Calculated properties

| compound | symmetry | observed | functional | result |
|---|---|---|---|---|
| InCeNa2S4 | No. 10 | - | HSE06 | calculated least direct gap 1.78 eV |
| OsBa3NaO6 | No. 167 | - | r2SCAN | energy above hull 0.0 meV/atom; cohesive energy 5.31 eV/atom; density 6.74 g/cm³; formation energy with spin-orbit coupling -2.374 eV/atom |
| CaSeHI | No. 186 | - | r2SCAN+rVV10 shifted to the HSE06 gap | refractive index at long wavelengths 1.93; electronic permittivity 3.72; refractive index at 589 nm 1.98; birefringence at long wavelengths 0.003; birefringence at 589 nm 0.010; Abbe number 23 |
| Pa2HgBaO7 | No. 119 | - | r2SCAN | electrons per atom (filled shells, Ba 5p) 5.9; band centre from the valence band top (filled shells, Ba 5p) -10.82 eV; electrons per atom (filled shells, Hg 5d) 9.9; band centre from the valence band top (filled shells, Hg 5d) -5.19 eV; electrons per atom (filled shells, Pa 6d) 1.6; band centre from the valence band top (filled shells, Pa 6d) -3.04 eV |
| Sr2Co3RuGe4 | P-4m2 | - | r2SCAN | plasma frequency 2.56 eV; rms Fermi velocity 3.56 ×10⁵ m/s; resistivity times mean free path 28.8 ×10⁻¹⁶ Ω m²; lowest plasma frequency 2.45 eV; highest plasma frequency 2.78 eV; resistivity times mean free path along best axis 27.2 ×10⁻¹⁶ Ω m² |
| Y3Mg3Ir2Al | P-62m | - | r2SCAN | unscreened plasma energy of free electrons 3.66 eV; least unscreened plasma energy over polarisations 2.80 eV; lowest plasmon 13.11 eV; plasmonic quality −ε1/ε2 at 633 nm 0.32; sunlight absorbed by an opaque piece 37 %; daylight through a 10 nm film 22 % |
| YNi3Co4O12 | Im-3 | - | r2SCAN+U | magnetic moment 0.05 μB/atom |
| C15H10F5NO | No. 9 | - | r2SCAN+rVV10 | field gradient Vzz (O) -14.9 ×10²¹ V/m²; field gradient's asymmetry (O) 0.30; quadrupole coupling size (O) 9.23 MHz; highest NQR line (O) 2.72 MHz; field gradient Vzz (N) -7.08 ×10²¹ V/m²; field gradient's asymmetry (N) 0.30 |
| RuFeBa2O6 | No. 225 | - | r2SCAN+U | field gradient Vzz (Ba) 0.25 ×10²¹ V/m²; field gradient's asymmetry (Ba) 0.00; quadrupole coupling size (Ba) 1.45 MHz; highest NQR line (Ba) 0.724 MHz; field gradient Vzz (Fe) 0.25 ×10²¹ V/m²; field gradient's asymmetry (Fe) 0.00 |
| SnPbZn2Cs4 | No. 38 | - | r2SCAN | field gradient Vzz (Sn) 2.20 ×10²¹ V/m²; field gradient's asymmetry (Sn) 0.68 |
| orthorhombic silver rhodanide | - | AgSCN (C2/c): band gap 3.4 eV (powder, nanostructure, diffuse reflectance) | HSE06 | calculated band gap 3.55 eV |
| PdZn5 | P-62m | - | r2SCAN | bulk modulus 118 GPa |